Within GGA-PBEsol, β-Si3N4 (+2% biaxial strain in the (0001) plane) is found to have a mean in-plane stress σ_∥ (positive = tensile) of 10.57 GPa.
monoclinic Ge2Sb2Se5 (Cm) (+1.6% biaxial strain in the (010) plane) was studied in r²SCAN, where its lattice parameter a equals 12.91 angstrom, its b-axis lattice constant equals 5.698 angstrom, its lattice parameter c equals 9.118 angstrom, its calculated density equals 5.261 g/cc, its average distance from each atom to its closest neighbor equals 2.621 angstrom and its distance from germanium to the closest atom in its first coordination shell equals 2.515 angstrom.
Within LDA, rhombohedral SnCdTiTe4 (R3m) is found to have an electronic DOS in a window of about ±0.2 eV centered on the Fermi energy of 0.559 states/eV per atom, a spin polarization near the Fermi level of 43.70 % and a max. atomic spin moment m_s of 0.354 μ_B.
2H-NbSe2 was studied in rVV10, where its C33 equals 53.17 GPa, its C44 equals 5.14 GPa and its Poisson's ratio (Voigt–Reuss–Hill average) equals 0.321. In the lab, NbSe2 (P63/mmc) shows a C33 of 52 GPa and a C44 of 19 GPa.
CsRbLi4Cl6 (C2/m) (-1% biaxial strain in the (001) plane) was studied in GLLB-SC, where its theoretical energy gap equals 9.2 eV.
hexagonal NiCd (P-6m2) was studied in LDA (remark: doubtful), where its atomic volume equals 14 Å3/atom. In experiments on NiCd (Fd-3m), the volume is 15.41 Å³/atom (293 K, diffraction).
rock-salt TiN was studied in GGA-PBE, where its atomic volume equals 10 Å3/atom. Experiment gives TiN (Fm-3m) a volume of 9.49 Å³/atom (diffraction).
Within SCAN, Mg2TiGeO6 (R3) (+1.6% uniaxial strain along [0001], other dimensions held) is found to have a reciprocal of the direction-averaged inverse hole effective mass of 1.499 mₑ.